First-principles data

When ordered Ga0.125Al0.875P (F-43m) is calculated with G0W0 from r²SCAN, the calculated band gap by G0W0 is 2.59 eV. We ran G0W0 from r²SCAN on ZrSiO4 (I41/amd) and found that its calculated band gap by G0W0 is 7.30 eV. Experiment gives it a band gap of 7.1 eV (estimate from synchrotron-excited luminescence spectra). When monoclinic AlNbO4 (C2/m) is calculated with G0W0 from r²SCAN, the calculated band gap by G0W0 is 5.93 eV. We ran G0W0 from r²SCAN on SrSb2O4 (C2/m) and found that its calculated band gap by G0W0 is 4.78 eV. When ordered Mg0.5Hg0.5S (I-42d) is calculated with G0W0 from r²SCAN, the calculated band gap by G0W0 is 2.72 eV. When HgAu2Se2 (C2/m) is calculated with G0W0 from r²SCAN, the calculated band gap by G0W0 is 2.08 eV. When zircon-type scandium orthovanadate is calculated with G0W0 from r²SCAN, the calculated band gap by G0W0 is 4.69 eV. Measurements on it find an optical gap of 3.49 eV (77 K, lowest band of the luminescence excitation spectrum). We ran G0W0 from r²SCAN on Ca3(BO3)As (P63/mmc) and found that its calculated band gap by G0W0 is 3.71 eV. When Sr2CaTi3O9 (P4/mmm) is calculated with G0W0 from r²SCAN, the calculated band gap by G0W0 is 3.73 eV. When Te3SeO8 (P-1) is calculated with G0W0 from r²SCAN, the calculated band gap by G0W0 is 4.43 eV. When zinc(II) sulfide (ZnS) (P63mc) is calculated with G0W0 from r²SCAN, the calculated band gap by G0W0 is 3.72 eV. Experimentally, ZnS (β, zincblende, F-43m) has a band gap of 3.84 eV. We ran G0W0 from r²SCAN on Sr2TaO3N (Immm) and found that its calculated band gap by G0W0 is 2.16 eV. We ran G0W0 from r²SCAN on ordered Hf0.5Zr0.5O2 (P21/c) and found that its calculated band gap by G0W0 is 5.92 eV. When PbMgF6 (R-3) is calculated with G0W0 from r²SCAN, the calculated band gap by G0W0 is 7.40 eV. We ran G0W0 from r²SCAN on BaCdAs2O7 (P-1) and found that its calculated band gap by G0W0 is 5.56 eV. When ordered Hg0.25Cd0.75Te (P-43m) is calculated with G0W0 from r²SCAN, the calculated band gap by G0W0 is 1.23 eV. Experiment gives Hg0.25Cd0.75Te (alloy, F-43m) an optical gap of 1.03 eV (film, electrodeposited, annealed at 300 C, optical absorption). When Na2GeTeO6 (P-31c) is calculated with G0W0 from r²SCAN, the calculated band gap by G0W0 is 5.97 eV. When VSbO4 (Pbcn) is calculated with G0W0 from r²SCAN, the calculated band gap by G0W0 is 3.63 eV. When pyrochlore-type lanthanum zirconium oxide is calculated with G0W0 from r²SCAN, the calculated band gap by G0W0 is 6.01 eV. We ran G0W0 from r²SCAN on TlSmS2 (R-3m) (against: water) (remark: 4f levels left out) and found that its calculated band gap by G0W0 is 2.75 eV. We ran G0W0 from r²SCAN on Ca2WO5 (Pnma) and found that its calculated band gap by G0W0 is 4.73 eV. We ran G0W0 from r²SCAN on chalcopyrite magnesium silicon arsenide (I-42d) and found that its calculated band gap by G0W0 is 2.08 eV. When MgSiAs2 (I-42d) is measured, the band gap is 1.83 eV. We ran G0W0 from r²SCAN on Pb3TeO6 (C2/m) and found that its calculated band gap by G0W0 is 3.23 eV. We ran G0W0 from r²SCAN on Bi2TiO5 (Cmc21) and found that its calculated band gap by G0W0 is 4.28 eV. When BeCN2 (I-4m2) is calculated with G0W0 from r²SCAN, the calculated band gap by G0W0 is 6.54 eV. We ran G0W0 from r²SCAN on zinc pertechnetate (ZnTc2O8) (P-3m1) and found that its calculated band gap by G0W0 is 5.80 eV. We ran G0W0 from r²SCAN on Li5AlCl8 (Cmmm) and found that its calculated band gap by G0W0 is 8.74 eV. When cubic perovskite thallium magnesium trifluoride is calculated with G0W0 from r²SCAN, the calculated band gap by G0W0 is 7.03 eV. We ran G0W0 from r²SCAN on CdAlBiTe (R3m) and found that its calculated band gap by G0W0 is 0.79 eV. When Sb3AsTe6 (Pmc21) is calculated with G0W0 from r²SCAN, the calculated band gap by G0W0 is 0.64 eV. When ordered MgSiAs1.5P0.5 (C2) is calculated with G0W0 from r²SCAN, the calculated band gap by G0W0 is 2.11 eV. We ran G0W0 from r²SCAN on Ca3Zr2O7 (Cmcm) and found that its calculated band gap by G0W0 is 5.77 eV.